Simulation summary

* Cd6Te5Se (P31m): PBEsol calculated band gap 0.42 eV
* CoNiSi (F-43m): WC density of states N(E) averaged over approximately EF ± 0.2 eV 1.465 states/eV per atom, ⟨vF⟩ 2.060 10⁵ m/s, spin polarization near the Fermi level -60.09 %, maximum site-projected spin moment 1.014 μ_B
* monoclinic zirconia (P21/c): HSE06@PBE calculated band gap 5.56 eV; vs experiment: band gap = 5.5 eV
* C5Ge5Si6 (Cm), 8 GPa: LDA maximum first-shell C–neighbour separation r_max 2.010 Å, change in cell volume -5.395 %
* ZnGeN2 (P3m1), on the lattice of ZnSiN2: WC calculated band gap 0.00 eV; vs experiment: unstrained ZnGeN2 (orthorhombic, Pna21): band gap = 3.3 eV
* MoSi2-type Au2Al (I4/mmm), -1% uniaxial strain along [001]: revPBE density of states N(E) averaged over approximately EF ± 0.2 eV 0.242 states/eV per atom, ⟨vF⟩ 11.51 10⁵ m/s
* SbAs (R3m): PBEsol atomic volume 25.0 A^3/atom; vs experiment: SbAs (R-3m): volume = 25.35 Å³/atom (diffraction)
* Nb2O8TaTi (Pm), biaxially strained by +2.4% in the (010) plane: PBE lattice constant a 4.978 Å, b 2.925 Å, lattice constant c 9.979 Å, calculated density 6.203 g/cm³, nearest-neighbor distance averaged over all atoms 1.990 Å, d_min(O–first shell) 1.925 Å
* yttrium(III) telluride, two-dimensional (2D) nanosheet: HSE06@PBE IP 6.20 eV
* CsCl-type MgPd (Pm-3m): PBEsol atomic volume 15.6 A^3/atom; vs experiment: volume = 15.78 Å³/atom (diffraction)
* YZnNi4 (Cmmm): r2SCAN (remark: doubtful: it includes the strain energy of another functional's geometry) formation energy -0.37 eV/atom
* layered lithium nickel oxide (R-3m), biaxially strained by +3.6% in the (0001) plane: PBE density of states N(E) averaged over approximately EF ± 0.2 eV 0.564 states/eV per atom, ⟨vF⟩ 1.537 10⁵ m/s, spin polarization near the Fermi level 99.99 %, maximum site-projected spin moment 0.787 μ_B, strain energy per atom 21.43 meV/atom, average in-plane normal stress (+ tensile, − compressive) 10.59 GPa